First-principles data

In4PbBi2Te (space group P4mm) | r2SCAN+rVV10 | energy of formation: -0.07 eV/atom
Zr16N17 (space group P-3m1) | r2SCAN meta-GGA | resistivity times mean free path: 15.8 10⁻¹⁶ Ω m² | resistivity times mean free path, along the best axis: 10.7 10⁻¹⁶ Ω m² | resistivity times mean free path, along the worst axis: 371.2 10⁻¹⁶ Ω m² | spin polarisation of the current, negative for the minority spin: 0.00 %
Ca26ThC27Se9 (space group P-6m2), carriers: holes | HSE06 hybrid DFT (remark: or more) | hole mass in HSE06, in the heaviest direction: 50 mₑ
NaAcMg4Zn12N12 (space group R3) | r2SCANh | density: 6.09 g/cm³
(10-10) La3Mg3Ni2Ga surface (space group P-62m), no spin | DFT (PBEsol) | work function: 2.80 eV
ordered Cd0.8Zn0.2O (space group R3m), point defect Na_Cd | the study of a defect (r2SCAN, against HSE06's band edges) | defect's formation energy in mid-gap, under the growth that favours it: 1.20 eV
Ti4Co7Ge (space group P-3m1), (01-12) surface | r2SCAN meta-GGA | surface energy: 2.22 J/m2
(0 1 1) OsPd8Au3Sn12 surface (space group P2/m) | r2SCAN meta-GGA | work function: 4.46 eV
NiAu2Pb3Bi3 (space group P-62m) | r2SCAN meta-GGA | density: 12.44 g/cm³ | cohesive energy: 2.97 eV/atom | states at Fermi level: 0.438 per eV per atom
Ti6GaC5Sb (space group P2_1/m) | r2SCAN meta-GGA | density: 5.62 g/cm³ | energy above competing phases: 13 meV/atom | cohesive energy: 6.37 eV/atom | states at Fermi level: 0.20 per eV per atom
(0001) Li3Ti3Mo4Si4N16 surface (space group P3m1) | r2SCAN meta-GGA | surface energy: 0.03 J/m2
LiSn4S8 (space group F-43m) | r2SCAN meta-GGA | bulk modulus: 47 GPa
K16PdTi15S40 (space group P1), gap: own, wavelength: 589, thickness: 500 | r2SCAN with independent particles and r2SCANh's gap | absorption coefficient at 589 nm: 2.40 per μm | limiting solar efficiency of a film 500 nm thick: 29.7 % | electronic permittivity by independent particles: 6.59
CsHf9In2Bi3 (space group P-3m1) | r2SCAN+rVV10 | shear modulus: 16 GPa | Young's modulus: 43 GPa
K4CdAs2 (space group R-3m) | r2SCAN+rVV10 | volume: 37.6 Å³/atom; vs experiment: volume 38.42 Å³/atom (diffraction)
Ta6Ni16Ge7 (space group Fm-3m) | r2SCAN meta-GGA | shear modulus: 103 GPa | Young's modulus: 269 GPa
KNa3Li2Sb2 (space group R-3m) | r2SCAN+rVV10 | calculated band gap: 1.72 eV
chalcopyrite silver gallium telluride, point defect H_i | r2SCAN+rVV10 (remark: in a cell of 8 atoms) | volume that one added H atom takes up: -3.0 Å³
Ti16Ga7C8Cl (space group P-6m2) | DFT (PBEsol) | density: 5.43 g/cm³ | energy above competing phases: 18 meV/atom | states at Fermi level: 0.37 per eV per atom
(1 1 2) NaSr2BiTe surface (space group P4/nmm) | r2SCAN+rVV10 | surface energy: 0.57 J/m2
Sc2MgN (space group P6_3/mmc) | r2SCAN meta-GGA | energy of formation: -1.07 eV/atom
MgFeO2 (space group I41/amd) | r2SCAN meta-GGA | volume: 9.6 Å³/atom
Ca7Ta16PoO48 (space group Pm) | r2SCANh | calculated band gap: 1.76 eV
Ta2W2Co2PbSn (space group Cmcm) | r2SCAN meta-GGA | net moment: 0.00 μB/atom